- ordered Cs0.5Rb0.5Cl in P-3m1, (10-10) surface plane, 4.0 Å thick layer: HSE06@PBE electron affinity 1.32 eV
- BN in P-6m2, carbon replacing nitrogen (site 1 of 2), 7.14% C-doped: HSE06 hybrid DFT calculated largest E_g near the Fermi energy 3.064 eV, calculated E_gap (HOMO-LUMO) 1.243 eV, total spin moment m_s of the cell 0.999 μ_B, largest on-site spin moment 0.318 μ_B [experiment: undoped BN (P-6m2): optical gap 6.04 eV (deep-UV cryogenic micro-photoluminescence of the exciton)]
- Pb3S2Te in P-3m1, As substituting for Te, 1 in 4: r2SCAN meta-GGA lattice parameter a 4.312 Å, lattice parameter c 10.60 Å, mean dopant-site bond length (CN = 6) 3.029 Å, lattice volume change on a per-atom basis -2.573 %
- graphite (C) in P63/mmc, sheet, 2 layers: HSE03 calculated band-gap energy 0.00 eV [experiment: C (P63/mmc): band gap 0.0 eV (film, 1 layer, electrical transport in field-effect transistors)]
- Ir2NiSi6 in I4/mmm, (100) surface plane, 7.9 Å thick layer: vdW-DF-cx (remark: doubtful: it includes the strain energy of another functional's geometry) surface energy σ 1.77 J m⁻²
- GaAl5P6 in Cm, neutral vacancy on the phosphorus sublattice (site 5 of 6), cell size N_atoms = 36: rSCAN (remark: doubtful: the moment doesn't fit the electron count, so bands are partly filled on this k-mesh) total spin moment m_s of the cell 0.789 μ_B, largest on-site spin moment 0.126 μ_B
- MoSTe in Cm, sheet, 3 layers: rVV10 cleavage energy 0.46 J m⁻²
- V2CN in P4/mmm, (110) surface plane, 8.3 Å thick layer: r2SCAN meta-GGA mean density of states in a window of roughly ±0.2 eV centred on E_F 0.773 states/eV per atom
- keatite (SiO2): DFT (PBEsol) formation energy per atom -2.76 eV/atom [experiment: SiO2 (phase not stated): formation enthalpy -910.7 kJ/mol (298 K)]
- MoVTe4 in P-6m2: DFT-LDA mean density of states in a window of roughly ±0.4 eV centred on E_F 0.420 states/eV per atom, spin polarisation near the Fermi level -14.35 %, largest on-site spin moment 0.682 μ_B
- Sn3SiGe2O12 in P2: SevenNet-0 (machine-learned potential) (remark: doubtful: the cell and its end members may not have kept one structure) excess enthalpy over a mechanical mixture of P2 SnSiO4 and P2 SnGeO4 3.248 meV atom⁻¹
- GaSb in P3m1, neutral gallium antisite on the antimony site, cell size N_atoms = 36: r2SCAN meta-GGA average outward relaxation of the first-neighbor shell around the defect -0.167 Å, maximum host-atom displacement Δr_max 0.177 Å